crystal; symmetry; method; volume per atom [A^3/atom]; experimental value
Ti3MnFe4; P4/mmm; r²SCAN; 13.5; -
Cu3GeS4; Pmn21; r²SCAN; 18.0; Cu3GeS4 (C2/c): volume = 28.57 Å³/atom (296 K, diffraction)
C₁₀H₁₂Br₄Cl₂CuN₂O; P1̄, no. 2; r²SCAN+rVV10; 13.4; -
Ra₃Ni₂H₁₂; P3̄m1, no. 164; r²SCAN; 13.5; -
CoBi3; P21/c; r²SCAN+rVV10; 26.3; -
Zr₂Cr₃Si; Cmcm, no. 63; r²SCAN; 16.4; -
Ba₅SiO₄Cl₆; C2/c, no. 15; r²SCAN; 25.0; volume = 24.78 Å³/atom (diffraction)
Ni₁₀Sn₅P₃; P1̄, no. 2; r²SCAN; 14.3; -